Formula	Space group	System	Method	Result	experiment
orthorhombic Ta5TiN6	Imm2, #44	-	PET-MAD-S 1.6 (machine-learned potential)	average volume per atom 11.3 A^3/atom	-
VTa2W3	P4/mmm	on the lattice of TiTa2W3	OFR2	electronic DOS in a window of about ±0.2 eV centered on the Fermi energy 0.854 states/eV per atom	-
rhombohedral RbLaSSe	R3m, #160	-	DFT (PBEsol)	average volume per atom 31.3 A^3/atom	-
orthorhombic InVO4	Cmcm, #63	-	SCAN+rVV10	average volume per atom 13.4 A^3/atom	volume = 13.53 Å³/atom (diffraction)